First-principles data

InBiBa₂Se₅ [Cmc2₁, No. 36], r2SCAN+rVV10 optimized structure by an optimally tuned hybrid with spin-orbit coupling -> calculated minimum direct energy gap 2.18 eV
CuFeS2 [I-42d], on the r2SCAN structure by PBE0 -> calculated minimum direct energy gap 2.39 eV [lab value: CuFeS2 (I-42d): smallest direct gap 0.76 eV (film, spectroscopic ellipsometry)]